formula, space group, case, expt., method, remark, compression modulus [GPa]
cubic Sr2ZrSnO6, #225, same cell size and shape as Ba2ZrSnO6, -, PBEsol, -, 135
cubic Si (elemental silicon), #206, -, "bulk modulus 117 GPa (Si-III (bc8), pressure derivative fixed at 5, compression)", PBEsol, -, 90
tetragonal CuH2, #136, -, -, LDA, -, 85
rhombohedral LiAgCl2, #160, -, -, optB88-vdW, -, 25
trigonal InAl5P6, #156, -, -, MACE-MPA-0+D3(BJ) (machine-learned potential), -, 90
SrCaHf2O6, Amm2, -, -, SevenNet-0 (machine-learned potential), -, 127
trigonal HfTa5C6, #164, -, -, PET-OMAD-S (machine-learned potential), -, 294
monoclinic Ta3Te5Se, #8, -, -, PET-OMat-S (machine-learned potential), -, 49
ScGaAl2N4, P-42m, -, -, PBEsol, -, 180
rhombohedral Ca3In3CdPb, #166, -, -, MACE-MPA-0 (machine-learned potential), -, 29
cubic VRu, #221, same cell size and shape as VFe, -, PBEsol, -, 487
tetragonal ThPb2, #129, -, -, PET-OMat-S (machine-learned potential), -, 58
cubic NiSi2 (nickel disilicide), #225, -, -, PBEsol, -, 159
monoclinic Pb2ZrSnO6, #8, -, -, SevenNet-l3i5 (machine-learned potential), -, 110
monoclinic Sr2HfPbO6, #12, -, -, MACE-MPA-0 (machine-learned potential), -, 142
tetragonal FePdPt2, #123, -, -, EAM (force field), not the ground state, 260
cubic Co3HgC, #221, -, -, PBE, -, 211
Pt2Bi3, P63/mmc, -, -, PBEsol, -, 107
hexagonal Mo3InS3, #176, -, -, PET-OMAD-S (machine-learned potential), -, 39
γ-indium sulphide, -, -, "In2S3 (I41/amd): bulk modulus 57 GPa (powder, 300 K, synchrotron X-ray diffraction in a diamond anvil cell)", LDA, -, 42
rhombohedral TaSiC2, #160, -, -, LDA, -, 219
cubic TiGe, #225, same cell size and shape as ZrGe, -, LDA, -, 60
monoclinic Na3PS2Se2, #9, Cc ordering, -, MACE-MPA-0 (machine-learned potential), -, 21
cubic TiN (titanium(III) nitride), #225, same cell size and shape as ZrN, "unstrained TiN (rock-salt, Fm-3m): bulk modulus 318 GPa", MACE-MPA-0 (machine-learned potential), -, 93